TiGeSi (C2/c), (001) surface, 10.8 Å film
functional: r²SCAN+rVV10
remark: doubtful: it includes the strain energy of another functional's geometry
specific surface energy: 2.01 J m⁻²

TiRuAgAl (F-43m)
functional: PBE
V/N: 15.3 Å3/atom

HfWN2 (P-3m1), (10-10) surface, 10.1 Å film
functional: PBE
DOS within ~0.2 eV of E<sub>F</sub>: 0.332 states/eV per atom

La<sub>2</sub>ScInO<sub>6</sub> (010) (P2<sub>1</sub>/c, #14), t<sub>film</sub> = 5.9 Å
functional: r²SCAN+rVV10
remark: doubtful: it includes the strain energy of another functional's geometry
specific surface energy: 1.39 J m⁻²

SnSi<sub>3</sub> (Cmcm, #63), neutral silicon antisite on the tin site, 32-atom simulation cell
functional: PBEsol
calculated widest band gap in the vicinity of the Fermi level: 0.206 eV
calculated ε(lowest unoccupied) − ε(highest occupied): 0.206 eV

vulcanite (CuTe) (Pmmn)
functional: PBE+D3
V/N: 22.8 Å3/atom
expt.: volume 22.45 Å³/atom (diffraction)

Mg<sub>3</sub>TeSe<sub>2</sub> (Cmc2<sub>1</sub>, #36)
functional: PBEsol
total (electronic + ionic) dielectric constant: 7.7

MgGeN<sub>2</sub> (magnesium germanium nitride) (P3m1, #156), neutral germanium antisite on the magnesium site, 36-atom simulation cell
functional: PBEsol
remark: doubtful
total spin moment m<sub>s</sub> of the cell: 0.443 μ_B
max. atomic spin moment m<sub>s</sub>: 0.025 μ_B